DFT results

Ta12Ni11B10 (P-6m2) / revTPSS / atomic volume 11.5 Å³ per atom
Al2Cu2O5S2Sr3 (I4/mmm) / r2SCAN meta-GGA / atomic volume 13.6 Å³ per atom
Mn3Ni4Al intermetallic (Im-3m) / r2SCAN meta-GGA / atomic volume 12.3 Å³ per atom
zinc gallium tantalum nitride Zn2GaTaN4 (I-42m) / r2SCAN meta-GGA / atomic volume 12.2 Å³ per atom
ordered inverse spinel Mg2O4Sn (P4_122) / r2SCAN meta-GGA / atomic volume 11.5 Å³ per atom
CaCd12F17Te8Tl7 (Imm2) / r2SCAN+rVV10 / atomic volume 23.0 Å³ per atom
Pt3In2 intermetallic (P6_3/mmc) / r2SCAN meta-GGA / atomic volume 18.9 Å³ per atom
scandium indium oxide Sc3InO (P6_3/mmc) / r2SCAN meta-GGA / atomic volume 18.0 Å³ per atom
CdIn3GeN5 (C2221) / r2SCAN meta-GGA / atomic volume 14.6 Å³ per atom
potassium tantalum oxide KTaO3 (R-3) / r2SCAN meta-GGA / atomic volume 15.2 Å³ per atom [expt.: KTaO3 (Pm-3m): volume = 12.69 Å³/atom (298 K, diffraction)]
Hf5CuSn3 intermetallic (P6_3/mcm) / r2SCAN+rVV10 / atomic volume 20.1 Å³ per atom
As4BeGa2Si (I-42m) / r2SCAN meta-GGA / atomic volume 20.8 Å³ per atom
Br4ClInK4 (I4/m) / r2SCAN+rVV10 / atomic volume 34.2 Å³ per atom
hafnium aluminum carbide Hf4AlC3 (P6_3/mmc) / r2SCAN meta-GGA / atomic volume 14.6 Å³ per atom
beta-tridymite O2Si / r2SCAN meta-GGA / atomic volume 16.9 Å³ per atom [expt.: volume = 15.23 Å³/atom (diffraction)]
vanadium nitride V3N2 (R-3c) / r2SCAN+rVV10 / atomic volume 9.7 Å³ per atom
tantalum nickel phosphide Ta4NiP (P4/nbm) / r2SCAN meta-GGA / atomic volume 15.4 Å³ per atom
hafnium tungsten boride HfWB3 (Cmcm) / r2SCAN meta-GGA / atomic volume 10.0 Å³ per atom
TaOs4Al3 (I4/mmm) / r2SCAN meta-GGA / atomic volume 14.2 Å³ per atom
BiGaGe6O16 (P-1) / r2SCAN meta-GGA / atomic volume 9.9 Å³ per atom
BrH4La2 (R-3m) / r2SCAN+rVV10 / atomic volume 15.9 Å³ per atom
zincblende SZn / r2SCAN meta-GGA / atomic volume 19.6 Å³ per atom [expt.: volume = 19.78 Å³/atom (diffraction)]
Co3Si5P (P-3m1) / r2SCAN meta-GGA / atomic volume 12.5 Å³ per atom
Ru2ZnAl intermetallic (Fm-3m) / r2SCAN meta-GGA / atomic volume 13.4 Å³ per atom